RbCsHOCl in No. 1, biaxial ε∥ = +0.75%, (001) plane by HISS → calculated E_gap 5.50 eV
ScYO3 in No. 74, at 10 GPa by HSE06 → calculated E_gap 5.45 eV [expt.: ScYO3 (phase not stated): band gap 5.8 eV (film, co-sputtered on Ge)]
MgMoPt6 in P4/mmm by LDA (VWN)+SOC → calculated E_gap 0.00 eV
NbTiMo2Si4 in Pm by HISS → calculated E_gap 0.00 eV
C6Br4O6Ru2 in No. 12, at 0.5 GPa by r2SCAN+rVV10 → calculated E_gap 2.56 eV
Zn6Hg2S5Se3 in No. 156 by PBEsol (remark: doubtful: the gap is so narrow that the bands may be crossed or inverted) → calculated E_gap 0.03 eV
NiAs-type AlP in P63/mmc, at 2 GPa by HSE06 → calculated E_gap 0.00 eV [expt.: AlP (F-43m) at ambient pressure: band gap 2.45 eV (300 K, indirect absorption edge)]
TeO2 in No. 15 by HSEsol → calculated E_gap 3.35 eV [expt.: TeO2 (α, P41212): optical gap 3.75 eV]
SnPdNi2 in No. 139, lattice parameters set to Ni2AuSn values by HSE06 → calculated E_gap 0.00 eV
ZnBeMg2Se4 in No. 121 by r2SCAN → calculated E_gap 2.90 eV
CdSe in Fm-3m by MS-B86bl → calculated E_gap 0.00 eV [expt.: CdSe (hexagonal, P63mc): band gap 1.74 eV]
Sn2S3Te in C2/m by LDA → calculated E_gap 0.00 eV